Simulation summary

PdAl, (001) thin film, thickness t ≈ 7 Å by PBE => a-axis length 4.905 Å, cell parameter along the b axis 4.905 Å, mean nearest-neighbour distance 2.561 Å, out-of-plane distance between the outermost atoms 5.580 Å
anatase hafnium oxide (I4₁/amd) by MACE-MPA-0 (machine-learned potential) => average volume per atom 14.2 Å³ per atom [lab value: HfO2 (P21/c): volume 11.53 Å³/atom (diffraction)]
TaNbAsP (P3m1), (11-20) slab, 8.4 Å thin film by MACE-MPA-0 (machine-learned potential) => specific surface energy 1.85 J/m²
ordered Mg₀.₅Zn₀.₅Se (R3m) by PBEsol => lowest optical phonon frequency at Γ (imaginary shown as negative) 50.72 1/cm
FeB-type TiSi (Pnma), (100) surface, 9.8 Å film by PBE => mean nearest-neighbour distance 2.466 Å, slab thickness between the outermost nuclei 8.172 Å, minimum nearest-neighbour distance 2.388 Å
MnPS₃ (manganese phosphorus trisulfide), neutral Mn-site vacancy in a sheet, supercell size: 30 atoms by PBEsol (remark: not the ground state) => total magnetization of the cell 23 μ_B, largest on-site spin moment 4.103 μ_B
ordered Al₀.₅Ga₀.₅As (Cm), (0 1 0) slab, 6.0 Å thin film by AM05 (remark: doubtful: it includes the strain energy of another functional's geometry) => specific surface energy 0.67 J/m²
NaLuS2 (R-3m), neutral S vacancy, 28-atom cell, from the pure elements by PW91 => defect formation enthalpy ΔHf 5.02 eV
ordered Na₀.₅Li₀.₅S (P3m1) by PBE+D3(BJ) (remark: doubtful: it includes the strain energy of another functional's geometry) => formation enthalpy -0.98 eV per atom
4H-tin diselenide, ε_biaxial = -3%, strain plane (0001) by PBE+D3(BJ) => a-axis length 3.724 Å, lattice parameter c 12.34 Å
skutterudite LaOs₄As₁₂, neutral interstitial As, 34-site supercell, all Δμ = 0 relative to the elemental phases by MACE-MPA-0 (machine-learned potential) => defect formation enthalpy ΔHf 2.97 eV
ordered Hf₀.₅Zr₀.₅O₂ (Pc) by MACE-MPA-0 (machine-learned potential) => formation enthalpy -3.61 eV per atom
HfTa₂C₃ (I4/mmm) by MACE-MPA-0 (machine-learned potential) => arithmetic mean of the Voigt and Reuss shear moduli 231.0 GPa, E_Hill 566.0 GPa, elastic tensor component C11 645.6 GPa, elastic tensor component C12 230.8 GPa, elastic tensor component C13 155.7 GPa, elastic tensor component C33 713.9 GPa
Fe₂PtPd (Pmmm) by LDA => net magnetization 1.61 μB/atom
Mg2SnSiN4 (I-4), Ge substituting for Sn, 1 in 4 by PBE (remark: doubtful: it includes the strain energy of another functional's geometry) => substitution energy E_sub -0.80 eV
AlN (Fm-3m), (110) surface, 5.7 Å film by PBEsol => IP 4.66 eV [lab value: AlN (P63mc): ionisation energy 9.5 eV (air-exposed epitaxial film, unchanged after sputter and anneal, synchrotron ARUPS)]
Mg₂Zn₂STe₃ (Cm) by PBEsol => incompressibility 47 GPa
WMoGe2Si2 (C2/m), (100) surface, 12.1 Å film by BLYP => N(E) within ~0.2 eV of EF 0.576 states/eV per atom
W₃MoS₄Te₂Se₂ (Pm) by r2SCAN+D3(BJ) => harmonic mean of the directional hole effective masses 0.942 m0, ΔE_mix vs. Pm W₃MoS₄Se₄ and Pm W₃MoS₄Te₄ -0.447 meV atom⁻¹
K₂MnTe₂ (Ibam) by PET-OMat-S (machine-learned potential) => average volume per atom 37.5 Å³ per atom [lab value: volume 36.25 Å³/atom (diffraction)]
ordered HgSe₀.₇₅Te₀.₂₅ (P3m1), Ag dopant on a Hg site (site 1 of 4), 1/16 substitution by PET-OMat-S (machine-learned potential) => substitution energy E_sub 0.26 eV
Y2AlSi2 (C2/m), As substituting for Si, 1 in 14 by PBE => substitution energy E_sub -0.69 eV
rocksalt zinc oxide (Fm-3m), (0 0 1) slab, 6.4 Å thin film by HSEsol => IP 6.17 eV [lab value: ZnO (P63mc): ionisation energy 7.3 eV (n-type, depends on adsorbed gases)]
SnGeSeTe (R3m) by PBE => a-axis length 4.247 Å, lattice parameter c 21.80 Å, mass density 5.820 g/cc, mean nearest-neighbour distance 2.867 Å, minimum nearest-neighbour distance 2.864 Å
Na₄PBr (R-3m), Te dopant on a Br site, 1/4 substitution by PBEsol => a-axis length 4.853 Å, mean distance between the dopant and its 8 nearest neighbours 3.131 Å, relative change in volume per atom -0.469 %
AgInI₄ (P2/m), freestanding sheet, 1 layer thick by PBE+D3(BJ) => formation enthalpy -0.59 eV per atom
WSSe (P-3m1), As dopant on a Se site, 1/8 substitution by rev-vdW-DF2 => substitution energy E_sub 1.46 eV
ScTlSe₂ (R-3m), (11-20) slab, 5.9 Å thin film by PBE => IP 4.32 eV
AuPdSn₂ (P-3m1), (11-20) slab, 4.2 Å thin film by PBE => specific surface energy 0.61 J/m²
GeSi₂C₂Sn (P3m1), (11-20) slab, 7.1 Å thin film by r2SCAN+D3(BJ)-ATM => specific surface energy 1.18 J/m²
HT-clinoenstatite magnesium metasilicate, (0 0 1) slab, 7.4 Å thin film by PBE => electron affinity 3.26 eV
HfSnSe₄ (P-3m1), S dopant on a Se site (next to 3 Hf), 1/16 substitution by PBE+D3(BJ) => a-axis length 3.769 Å, lattice parameter c 12.14 Å, mean distance between the dopant and its 3 nearest neighbours 2.550 Å, relative change in volume per atom -0.605 %